| Formula | Space group | System | Theory | Remark | Result | expt. |
|---|---|---|---|---|---|---|
| AuCuO4 | Amm2 | at 2 GPa | PBE+D3(BJ) | - | density of states within about 0.2 eV of the Fermi level 0.614 states/eV per atom | - |
| Co2LaTaN4 | I-4m2 | at 6 GPa | TPSS | - | density of states within about 0.2 eV of the Fermi level 0.615 states/eV per atom; spin polarisation near the Fermi level -32.43 %; largest spin moment on one atom 1.802 μB | - |
| Si2GeO6 | C2 | -0.5% uniaxial strain along [010] | SevenNet-0 (machine-learned potential) | - | volume 13.6 Å³ per atom | - |
| CaFe2Se4 | I4_1/amd | - | AM05 | doubtful: it includes the strain energy of another functional's geometry | formation energy -0.45 eV per atom | - |
| Ti3Co3GeSi2 | P-62m | -1% uniaxial strain along [1-100] | MACE-MPA-0 (machine-learned potential) | - | volume 13.2 Å³ per atom | - |
| vacancy-ordered double perovskite Rb2HfCl6 | Fm-3m | - | PBE | - | volume 31.7 Å³ per atom | - |
| Al8N5P3 | P3m1 | - | LDA | doubtful: it includes the strain energy of another functional's geometry | formation energy -0.98 eV per atom | - |
| W2SnS6 | P3m1 | - | LDA | - | density of states within about 0.2 eV of the Fermi level 0.102 states/eV per atom | - |
| VWN2 | Pmm2 | -2.4% uniaxial strain along [001], other dimensions held | PET-OMat-S (machine-learned potential) | - | energy relative to the unstrained cell 11.39 meV/atom; uniaxial stress, positive in tension -16.38 GPa | - |
| CrTeO6 | Pmn21 | on the lattice of MoTeO6 | PBE | doubtful | density of states within about 0.4 eV of the Fermi level 0.339 states/eV per atom | - |
| ordered GeSe0.5S0.5 | Pmc2_1 | - | rev-vdW-DF2 | - | longest distance from Ge to its first shell of neighbours 2.606 Å | - |
| InSbO4 | P-4m2 | at 2 GPa | MACE-MPA-0 (machine-learned potential) | - | volume 11.5 Å³ per atom | - |
| Ta2VO6 | Cmmm | - | PBE | - | density of states within about 0.4 eV of the Fermi level 0.393 states/eV per atom; spin polarisation near the Fermi level 48.22 %; largest spin moment on one atom 2.010 μB; energy relative to the P42/mnm order 29.02 meV/atom | - |
| ordered Ge0.125Si0.875C | P3m1 | +0.75% uniaxial strain along [0001] | GFN1-xTB (tight binding) | - | mean electron effective mass 0.60 electron masses | - |
| ferroelectric LiTaO3 | - | -2.4% biaxial strain in the (0001) plane | PBE | - | lattice constant a 5.068 Å; lattice constant c 14.14 Å; density 7.473 g/cm³; mean distance to the nearest neighbour 1.936 Å; shortest distance from Li to its first shell of neighbours 1.999 Å; longest distance from Li to its first shell of neighbours 2.273 Å | unstrained LiTaO3 (3m, R3c): density = 7.45 g/cm³ (single crystal); unstrained LiTaO3 (R3c): a = 5.143 Å (298 K) |
| MgZr2TiBi2 | Immm | -1% biaxial strain in the (001) plane | MACE-MPA-0 (machine-learned potential) | doubtful: it relaxed to a cell whose proportions differ from the given one's by over 8% | energy relative to the unstrained cell 1.640 meV/atom; mean in-plane stress, positive in tension -1.190 GPa | - |
| Cu3Sn | P63/mmc | - | LDA (VWN) | - | calculated band gap 0.00 eV | Cu3Sn (phase not stated): band gap = 0 eV (a metal, no gap) |
| Cs3BrI2 | C2/m | +3% biaxial strain in the (010) plane | PBEsol | - | lattice constant a 19.36 Å; lattice constant b 6.125 Å; lattice constant c 11.18 Å; density 4.492 g/cm³; mean distance to the nearest neighbour 3.794 Å; shortest distance from Br to its first shell of neighbours 3.749 Å | - |
| ordered Ge0.75Si0.25O2 | Cmmm | - | PBEsol | - | volume 9.0 Å³ per atom | - |
| NbSi3C2Ge2 | Cm | - | GFN1-xTB (tight binding) | - | lowest optical phonon at the zone centre (negative if imaginary) 71.87 cm⁻¹ | - |
| Co2CuAg | P3m1 | - | PBE | doubtful | spin polarisation near the Fermi level -48.62 % | - |
| CdMnPI | Cm | -2% biaxial strain in the (001) plane | LDA | - | volume 22.8 Å³ per atom | - |
| Sb2Te | P4/nmm | - | PBE+D3 | - | formation energy 0.20 eV per atom | - |
| Ni2MnIn | Fm-3m | - | MACE-MPA-0 (machine-learned potential) | - | volume 14.0 Å³ per atom | volume = 13.96 Å³/atom (diffraction) |